Computed values

- Sc2Co3Si in P63/mmc: r2SCAN cell volume per atom 14 Å³ per atom [experiment: volume 13.96 Å³/atom (diffraction)]